C14H18Br2N2 (P1): calculated and measured properties

Volume
- calculated, r2SCAN+rVV10: 10.08 Å³/atom
- lab: 10.66 Å³/atom (298 K, diffraction)